AgCuBr₂ in #166 by PBEsol => density 6.732 g/cm³, mean distance to the nearest neighbour 2.687 Å, lattice constant a 3.803 Å, lattice constant c 19.57 Å, mean distance from the Br site to its 6 nearest neighbours 2.739 Å
SrLaInO₄ in #107 by PBEsol => calculated band gap 2.95 eV
δ-WN in P-6m2, at 8 GPa by PBE (remark: without LO-TO splitting) => top optical phonon 481 cm⁻¹
CrMoO₆, atomically thin sheet, -1% equibiaxial in-plane strain by HSE06 (remark: doubtful) => electron affinity 7.26 eV
beta-Ge3N4 in P63/m, +1.2% biaxial strain in the (0001) plane by PBEsol => volume 12.8 Å³ per atom
ordered Mg₀.₂Cd₀.₈Se₀.₄Te₀.₆ in #119, -1.5% uniaxial strain parallel to [110] by LDA => mean electron mass 0.07 electron masses
dhcp Al in P63/mmc by r2SCAN => elastic Debye temperature 493.2 K [experiment: Al (Fm-3m): Debye temperature 428 K (compiled low-temperature limit)]
ZrSSe in #156 by PET-OMat-S+D3(BJ) (machine-learned potential) => shear modulus (Hill average) 27.12 GPa, Young's modulus (Hill average) 66.71 GPa, elastic constant C11 123.2 GPa, elastic constant C12 30.32 GPa, elastic constant C13 13.75 GPa, elastic constant C33 49.53 GPa
ordered In₀.₆Al₀.₄As₀.₄Sb₀.₆ in #160, under biaxial strain of +2% in the (0001) plane, other dimensions fixed by PBE => calculated band gap 0.00 eV
wurtzite AlAs, under biaxial strain of +3.6% in the (101̄0) plane, other dimensions fixed by GW (G0W0@PBE) => calculated band gap 1.87 eV [experiment: unstrained AlAs (F-43m): band gap 2.17 eV (298 K)]
B2 NiAl, external pressure of 1.5 GPa by r2SCAN => lattice constant a 2.855 Å, density 6.114 g/cm³, mean distance to the nearest neighbour 2.472 Å, shortest distance from Al to its first shell of neighbours 2.472 Å, longest distance from Al to its first shell of neighbours 2.472 Å, change in volume -0.828 % [experiment: NiAl (B2, Pm-3m) at ambient pressure: a = 2.887 Å; NiAl (Pm-3m) at ambient pressure: density 5.86 g/cm³]
KCoF₃ in #123, -1% uniaxial strain parallel to [100] by PBEsol => density of states within about 0.4 eV of the Fermi level 0.686 states/eV per atom, largest spin moment on one atom 2.632 μB, energy relative to the unstrained cell 0.405 meV/atom, uniaxial stress, positive in tension -0.949 GPa [experiment: unstrained KCoF3 (P4/mmm): ordered moment 3.33 μB (powder, for Co, neutron diffraction)]
ordered Zr₀.₅Ti₀.₅O₂ in #216, fixed GeTiO₄ cell by PBEsol (remark: without LO-TO splitting) => top optical phonon 1259 cm⁻¹ [experiment: unstrained Zr0.5Ti0.5O2 (zirconium titanate, Zr/Ti disordered, Pbcn): highest zone-centre phonon 790 cm⁻¹ (powder, Raman spectroscopy)]
ordered NaFeP₀.₂₅As₀.₇₅ in #25 by PET-OMat-S (machine-learned potential) (remark: without LO-TO splitting) => top optical phonon 367 cm⁻¹
ordered Si₀.₅Ge₀.₂₅Sn₀.₂₅ in #160 by LDA => density of states within about 0.2 eV of the Fermi level 0.071 states/eV per atom
ordered W₀.₅Mo₀.₅ in #65, biaxial ε∥ = +1%, (100) plane by PBEsol => lattice constant a 3.121 Å, lattice constant b 4.487 Å, lattice constant c 4.498 Å, density 14.75 g/cm³, mean distance to the nearest neighbour 2.733 Å, shortest distance from W to its first shell of neighbours 2.733 Å
YGa3O6 in R3, -1% biaxial strain in the (0001) plane by MACE-MPA-0 (machine-learned potential) => energy relative to the unstrained cell 2.535 meV/atom, mean in-plane stress, positive in tension -3.712 GPa
B2 RhAl by PET-MAD-S 1.6 (machine-learned potential) (remark: without LO-TO splitting) => top optical phonon 284 cm⁻¹
ordered CuAlS₁.₅Se₀.₅ in #5 by PBEsol (remark: doubtful) => lattice constant a 11.86 Å, mean distance from the Al site to its 4 nearest neighbours 2.305 Å
fluorite MgF2 in Fm-3m by PBE => volume 10.4 Å³ per atom [experiment: MgF2 (P42/mnm): volume 10.73 Å³/atom (diffraction)]
YGaN₂ in #156 by rSCAN (remark: doubtful) => hole mass (harmonic mean over directions) 1.624 m_e
RuWN₂ in #123, fixed ZrWN₂ cell by PBE => mean distance to the nearest neighbour 2.233 Å, mean distance from the Ru site to its 6 nearest neighbours 2.233 Å
CoPd in #12, biaxial ε∥ = +1%, (100) plane by PBE => density of states within about 0.2 eV of the Fermi level 1.216 states/eV per atom, mean Fermi velocity 2.616 10⁵ m/s, spin polarisation near the Fermi level -78.18 %, largest spin moment on one atom 1.981 μB, energy relative to the unstrained cell 2.812 meV/atom, mean in-plane stress, positive in tension 3.149 GPa [experiment: unstrained Co0.5Pd0.5 (alloy, Fm-3m): ordered moment 1.97 μB (for Co, magnetic diffuse neutron scattering)]
LaPbAlNbO₆ in #129 by r2SCAN => density 7.638 g/cm³, mean distance to the nearest neighbour 2.076 Å, lattice constant a 5.568 Å, lattice constant c 7.881 Å